* Bi2TeI in R-3m: r2SCAN+D3(BJ) cell parameter a 4.381 Å, lattice parameter c 55.27 Å, density 7.292 g cm⁻³, average nearest-neighbor distance ⟨dNN⟩ 3.098 Å, d_min(I–first shell) 3.277 Å, longest I bond length in the first coordination shell 3.277 Å; vs experiment: a = 4.38 Å (XRD)
* tetragonal Mn7Pd9 in I4/mmm, tetragonal, +1.2% biaxial strain parallel to (110): GGA-PBEsol (remark: not the ground state) cell parameter a 8.143 Å, lattice parameter c 7.025 Å, density 9.573 g cm⁻³, average nearest-neighbor distance ⟨dNN⟩ 2.629 Å, d_min(Pd–first shell) 2.604 Å, longest Pd bond length in the first coordination shell 3.283 Å
* trigonal MoRuIrO6 in P3m1, trigonal, -1.2% biaxial strain parallel to (0001): GGA-PBEsol cell parameter a 3.422 Å, lattice parameter c 8.366 Å, density 9.500 g cm⁻³, average nearest-neighbor distance ⟨dNN⟩ 2.075 Å, d_min(Mo–first shell) 2.095 Å, longest Mo bond length in the first coordination shell 2.151 Å
* tetragonal Ba3CaAg4Se2Te2F4 in I4mm, tetragonal, +1.6% biaxial strain parallel to (001): HSE06 hybrid DFT cell parameter a 6.303 Å, lattice parameter c 18.73 Å, density 6.126 g cm⁻³, average nearest-neighbor distance ⟨dNN⟩ 2.639 Å, d_min(Ag–first shell) 2.776 Å, longest Ag bond length in the first coordination shell 3.223 Å
* Ti2ZnGa in P4/mmm, +3.6% biaxial strain in the (001) plane: r2SCAN meta-GGA cell parameter a 4.147 Å, lattice parameter c 3.645 Å, density 6.115 g cm⁻³, average nearest-neighbor distance ⟨dNN⟩ 2.761 Å, d_min(Zn–first shell) 2.761 Å, longest Zn bond length in the first coordination shell 2.932 Å
* orthorhombic YLu2TaO7 in Cmcm, orthorhombic: HSE06 hybrid DFT cell parameter a 7.353 Å, lattice constant b 10.38 Å, lattice parameter c 7.409 Å, density 8.600 g cm⁻³, average nearest-neighbor distance ⟨dNN⟩ 2.075 Å, d_min(Y–first shell) 2.299 Å
* orthorhombic SnGe5Pb2 in Pmm2, orthorhombic, [001] axis strained uniaxially by -1.5%: r2SCAN meta-GGA cell parameter a 4.285 Å, lattice constant b 8.713 Å, lattice parameter c 6.106 Å, density 6.529 g cm⁻³, average nearest-neighbor distance ⟨dNN⟩ 2.571 Å, d_min(Pb–first shell) 2.700 Å
* tetragonal Ba2In7Sn in P-4m2, tetragonal: r2SCAN meta-GGA cell parameter a 5.081 Å, lattice parameter c 11.87 Å, density 6.484 g cm⁻³, average nearest-neighbor distance ⟨dNN⟩ 3.096 Å, d_min(Sn–first shell) 2.980 Å, longest Sn bond length in the first coordination shell 2.980 Å
* trigonal LuAgMo2O8 in P-3m1, trigonal, under an applied pressure of 10 GPa: HSE06 hybrid DFT cell parameter a 5.798 Å, lattice parameter c 6.034 Å, density 5.698 g cm⁻³, average nearest-neighbor distance ⟨dNN⟩ 1.823 Å, d_min(Ag–first shell) 2.400 Å, longest Ag bond length in the first coordination shell 2.400 Å
* Mn2Fe5Ni in Imm2: GGA-PBEsol cell parameter a 2.432 Å, lattice constant b 15.62 Å, lattice parameter c 4.260 Å, density 9.192 g cm⁻³, average nearest-neighbor distance ⟨dNN⟩ 2.378 Å
* rhombohedral Hf2AlN in R3m, rhombohedral: r2SCAN meta-GGA cell parameter a 3.164 Å, lattice parameter c 21.56 Å, density 10.61 g cm⁻³, average nearest-neighbor distance ⟨dNN⟩ 2.404 Å
* C6H5NO3 in P21/m, at 2 GPa: HSE06+D3 cell parameter a 6.618 Å, lattice constant b 5.713 Å, lattice parameter c 7.646 Å, density 1.736 g cm⁻³, average nearest-neighbor distance ⟨dNN⟩ 1.143 Å, d_min(C–first shell) 1.077 Å
* tetragonal Rb2NbO3F in I4mm, tetragonal: HSE06 hybrid DFT cell parameter a 3.983 Å, lattice parameter c 14.71 Å, density 4.706 g cm⁻³, average nearest-neighbor distance ⟨dNN⟩ 2.220 Å
* NiAs-type NbS in P63/mmc, started as NiAs type: r2SCAN meta-GGA cell parameter a 3.294 Å, lattice parameter c 6.630 Å, density 6.663 g cm⁻³, average nearest-neighbor distance ⟨dNN⟩ 2.523 Å, minimum pair distance r_min around Nb sites 2.523 Å; vs experiment: a = 3.33, c = 6.39 Å (NiAs type)
* orthorhombic SNF3 in Pnma, orthorhombic, under an applied pressure of 4 GPa: HSE06+D3 cell parameter a 6.756 Å, lattice constant b 5.701 Å, density 2.754 g cm⁻³, average nearest-neighbor distance ⟨dNN⟩ 1.479 Å, d_min(N–first shell) 1.398 Å, longest N bond length in the first coordination shell 1.398 Å
* Sn7S6Se in R-3: GGA-PBEsol cell parameter a 10.79 Å, lattice parameter c 10.01 Å, density 5.440 g cm⁻³, average nearest-neighbor distance ⟨dNN⟩ 2.852 Å, d_min(S–first shell) 2.842 Å, longest S bond length in the first coordination shell 2.909 Å
* orthorhombic GeSc2S2Te2 in Imm2, orthorhombic: r2SCAN meta-GGA cell parameter a 5.491 Å, lattice constant b 5.745 Å, lattice parameter c 11.17 Å, density 4.540 g cm⁻³, average nearest-neighbor distance ⟨dNN⟩ 2.578 Å, d_min(Sc–first shell) 2.519 Å
* monoclinic Sr3MoO6 in P21/c, monoclinic, under an applied pressure of 4 GPa: r2SCAN meta-GGA cell parameter a 5.760 Å, lattice constant b 6.022 Å, lattice parameter c 10.07 Å, density 5.277 g cm⁻³, average nearest-neighbor distance ⟨dNN⟩ 2.076 Å, d_min(O–first shell) 1.916 Å
* hexagonal W2Ir3Co3 in P-6m2, hexagonal, -0.75% biaxial strain parallel to (11-20): GGA-PBEsol cell parameter a 5.330 Å, lattice parameter c 4.153 Å, density 18.11 g cm⁻³, average nearest-neighbor distance ⟨dNN⟩ 2.580 Å, d_min(Ir–first shell) 2.581 Å, longest Ir bond length in the first coordination shell 2.769 Å
* C2H6Cd in P21/c, at 1 GPa: HSE06+D3 cell parameter a 7.028 Å, lattice constant b 7.485 Å, lattice parameter c 7.557 Å, density 2.678 g cm⁻³, average nearest-neighbor distance ⟨dNN⟩ 1.206 Å, d_min(Cd–first shell) 2.128 Å
* triclinic C7H5NO5 in P-1, triclinic, +1.5% biaxial strain parallel to (001): HSE06+D3 cell parameter a 5.153 Å, lattice constant b 8.945 Å, lattice parameter c 9.244 Å, density 1.690 g cm⁻³, average nearest-neighbor distance ⟨dNN⟩ 1.151 Å, d_min(H–first shell) 0.985 Å; vs experiment: C7H5NO5 (P-1): a = 5.125, b = 8.776, c = 9.267 Å (single crystal, 120 K, single-crystal diffraction, on the paper's own axes)
* triclinic C6H8N3O5Re in P-1, triclinic, under an applied pressure of 6 GPa: r2SCAN+D3(BJ) cell parameter a 4.664 Å, lattice constant b 8.735 Å, lattice parameter c 9.723 Å, density 3.396 g cm⁻³, average nearest-neighbor distance ⟨dNN⟩ 1.224 Å, longest Re bond length in the first coordination shell 1.735 Å
* triclinic C14H22Cl2Cu2N4O2 in P-1, triclinic, under an applied pressure of 6 GPa: r2SCAN+D3(BJ) cell parameter a 3.592 Å, lattice constant b 7.984 Å, lattice parameter c 12.33 Å, density 2.288 g cm⁻³, average nearest-neighbor distance ⟨dNN⟩ 1.225 Å, d_min(N–first shell) 1.337 Å
* monoclinic TaTi2S2Se4 in Cm, monoclinic, -0.5% biaxial strain parallel to (001): r2SCAN+D3(BJ) cell parameter a 5.994 Å, lattice constant b 10.38 Å, lattice parameter c 6.057 Å, density 5.789 g cm⁻³, average nearest-neighbor distance ⟨dNN⟩ 2.480 Å, d_min(Ta–first shell) 2.428 Å